Crystal, Space group, Case, Theory, Remark, Result, expt.
BaTiO₃, "Amm2, orthorhombic", -1% biaxial strain parallel to (100), DFT (PBEsol), -, "energy relative to the unstrained cell 1.721 meV/atom; mean in-plane stress, positive in tension -1.986 GPa", -
Mn₆AgZnN₂, "P4/mmm, tetragonal", [100] axis strained uniaxially by +0.8%, DFT (PBEsol), -, "density of states within about 0.2 eV of the Fermi level 0.807 states/eV per atom; spin polarisation near the Fermi level -14.64 %; largest spin moment on one atom 3.182 μB; energy relative to the unstrained cell 0.549 meV/atom; uniaxial stress, positive in tension 2.001 GPa", -
Ca2ZrTaO6, P4/mmm, -, r2SCAN+rVV10, -, density of states within about 0.2 eV of the Fermi level 0.193 states/eV per atom, -
GeSb2Se2Te2, I-4m2, -, DFT (PBE), -, volume 30.0 Å³ per atom, -
MgTiO3, C2/c, -, MACE-MPA-0 (machine-learned potential), -, volume 12.9 Å³ per atom, MgTiO3 (R-3): volume = 10.26 Å³/atom (diffraction)
CuGaSSe, "Cc, monoclinic", +1.2% biaxial strain parallel to (100), DFT (PBE), -, "energy relative to the unstrained cell 2.426 meV/atom; mean in-plane stress, positive in tension 1.576 GPa", -
GdZnPb, "P6₃/mmc, hexagonal", -, DFT (PBE), doubtful, density of states within about 0.2 eV of the Fermi level 0.849 states/eV per atom; spin polarisation near the Fermi level -45.48 %, -
AgSbSSe, R3m, on the lattice of AgAuSSe, DFT (LDA), -, density of states within about 0.2 eV of the Fermi level 0.570 states/eV per atom; mean Fermi velocity 4.250 10⁵ m/s, -
delafossite YCuO2, R-3m, -0.5% uniaxial strain along [0001], DFT (PBEsol), -, "energy relative to the unstrained cell 0.274 meV/atom; uniaxial stress, positive in tension -1.090 GPa", -
TiV₂NbO₈, "Cmm2, orthorhombic", "under uniaxial strain of -3% in the [001] direction, other dimensions fixed", DFT (PBEsol), -, "density of states within about 0.4 eV of the Fermi level 0.394 states/eV per atom; spin polarisation near the Fermi level 72.37 %; largest spin moment on one atom 0.992 μB; energy relative to the unstrained cell 12.32 meV/atom; uniaxial stress, positive in tension -12.79 GPa", -
SnS₂, "Fd3̄m, cubic", [110] axis strained uniaxially by +2%, AM05, doubtful, mean electronic relative permittivity 6.866; long-wavelength refractive index (mean over directions) 2.620, "unstrained SnS2 (CdI2 type, P-3m1): refractive index = 2.72 (single crystal, at 2100 nm, in the basal plane, 300 K, reflectivity); unstrained SnS2 (P-3m1): electronic permittivity = 7.6 (in the basal plane, infrared reflectivity)"
AgBaGaF₆, "P312, trigonal", -, DFT (PBE), -, mean electron mass 0.58 electron masses, -